DFT results

We ran PBE+D3(BJ) on CdI2 in No. 160 and found that its a-axis lattice constant is 4.249 angstrom, its c-axis length is 122.5 angstrom, its density is 5.717 g/cm3, its average nearest-neighbor distance is 3.001 angstrom and its mean interlayer distance is 6.805 angstrom. As measured, it has a = 4.24, c = 123.03 Å (diffraction). As measured, CdI2 (α (C6), P-3m1) has a density of 5.67 g/cm³.
When the (11-20) face of ordered Hg0.5Zn0.5Se0.5Te0.5 in No. 160 (d_slab = 8.5 Å) is calculated with DFT-LDA, the conduction band minimum below the vacuum level is 4.3 eV.
We ran MACE-MPA-0+D3(BJ) (machine-learned potential) on a neutral Al vacancy in BaLaAlO4 in I4mm (35-atom cell, from the pure elements) and found that its energy of formation is 9.9 eV.
When Hf3NbC4 in R-3m is calculated with r2SCAN meta-GGA, the a-axis lattice constant is 3.250 angstrom and the c-axis length is 31.87 angstrom.
When Zn3CdS2Se2 in Fmm2 is calculated with Stillinger-Weber (force field), the bulk modulus B is 77 GPa.
We ran GGA-PBE on the (001) face of C2/c clinoferrosilite (FeSiO3) (d_slab = 7.5 Å) and found that its largest atomic spin magnetic moment is 3.430 μ_B.
When the (10-10) face of LuY in No. 166 (d_slab = 7.0 Å) is calculated with GGA-PBE, the vacuum work function is 3.1 eV.
We ran GGA-PBE on the (010) surface of CdSb in Pbca (8.4 Å film) and found that its surface energy is 0.3 J/m2.
When Ga2AsN in P-4m2 is calculated with optB88-vdW, the bulk modulus B is 88 GPa.
We ran optB88-vdW on the (100) face of LaYSi in No. 139 (d_slab = 4.4 Å) and found that its electronic density of states near the Fermi level (within about 0.2 eV) is 1.351 states/eV per atom.
When the (11-20) face of La2SSe2 in No. 187 (d_slab = 7.0 Å) is calculated with r2SCAN meta-GGA, the ionization potential (IP) is 3.6 eV.
We ran MACE-MPA-0 (machine-learned potential) on an Ir-on-Pd substitution in Mg2Pd3O8 in No. 186 (1 out of 6) and found that its energy of substitution is -1.0 eV.
When a F-on-O substitution (7-fold site) in Cs2RbTaO8 in No. 121 (1 out of 16) is calculated with r2SCAN+D3(BJ)-ATM (remark: doubtful: it includes the strain energy of another functional's geometry), the energy of substitution is -2.1 eV.
We ran PBE+D3(BJ) on the (11-20) face of ordered Mg0.5Zn0.5S0.5Se0.5 in No. 160 (d_slab = 4.0 Å) and found that its conduction band minimum below the vacuum level is 3.0 eV.
We ran WC on a freestanding sheet of TaS2 in No. 166 (2-layer-thick film) (remark: doubtful: it includes the strain energy of another functional's geometry) and found that its cleavage energy Ecl is 0.1 J/m2.
When an As-on-S substitution (next to 3 Sn) in TiSnS2Se2 in No. 156 (1 out of 8) is calculated with PBE0 (remark: doubtful), the calculated largest gap near EF is 0.389 eV, the total magnetic moment per cell is 1 μ_B and the largest atomic spin magnetic moment is 0.249 μ_B.
We ran r2SCAN meta-GGA on a neutral missing Hf atom in HfGeO4 in No. 15 (calculated in a cell of 24 atoms) and found that its mean outward relaxation of the nearest neighbours around the defect is 0.318 angstrom and its largest displacement magnitude among host-lattice atoms is 0.751 angstrom.
When a vanadium-on-Ta substitution in TaSe2 in No. 194 (1 out of 8) is calculated with PBE+D3(BJ), the a-axis lattice constant is 3.413 angstrom, the c-axis length is 12.66 angstrom, the average distance from the impurity site to the 6 nearest atoms is 2.542 angstrom and the per-atom volume change ΔV/V0 is -1.002 %.
When a Ga-on-In substitution (site 2 of 4) in ordered InSe0.75S0.25 in No. 156 (1 out of 16) is calculated with HSE06@PBE, the calculated largest gap near EF is 1.006 eV and the calculated HOMO-LUMO gap is 1.006 eV.
When BaS3 in No. 113 is calculated with GGA-PBEsol, the density is 4.104 g/cm3, the average nearest-neighbor distance is 2.352 angstrom, the a-axis lattice constant is 6.790 angstrom, the c-axis length is 4.099 angstrom and the average bond length from S to its 2 closest atoms is 2.444 angstrom. As measured, it has a density of 3.94 g/cm³ and a = 6.871, c = 4.168 Å (single crystal, X-ray diffraction).
We ran GGA-PBEsol on a La-on-Ba substitution (site 3 of 3) in 6H-Ba4Ta2O9 in No. 176 (1 out of 8) (remark: doubtful) and found that its total magnetic moment per cell is 0.247 μ_B and its largest atomic spin magnetic moment is 0.021 μ_B.
When a neutral As-on-Cd antisite in ordered CdSnAs0.5P1.5 in No. 5 (calculated in a cell of 32 atoms) is calculated with r2SCAN meta-GGA, the mean outward relaxation of the nearest neighbours around the defect is -0.051 angstrom and the largest displacement magnitude among host-lattice atoms is 0.306 angstrom.
When a neutral Sn-on-Zr antisite in ZrTaSnSe6 in P3m1 (36-atom cell, from the pure elements) is calculated with MACE-MPA-0 (machine-learned potential) (remark: doubtful: it includes the strain energy of another functional's geometry), the energy of formation is 3.6 eV.
When PdCuSn2 in R3 is calculated with PET-MAD-S 1.6 (machine-learned potential), the GH is 24.03 GPa, the Hill Young's modulus EH is 66.20 GPa, the single-crystal elastic constant C11 is 110.7 GPa, the single-crystal elastic constant C12 is 93.20 GPa, the single-crystal elastic constant C13 is 63.53 GPa and the single-crystal elastic constant C33 is 148.3 GPa.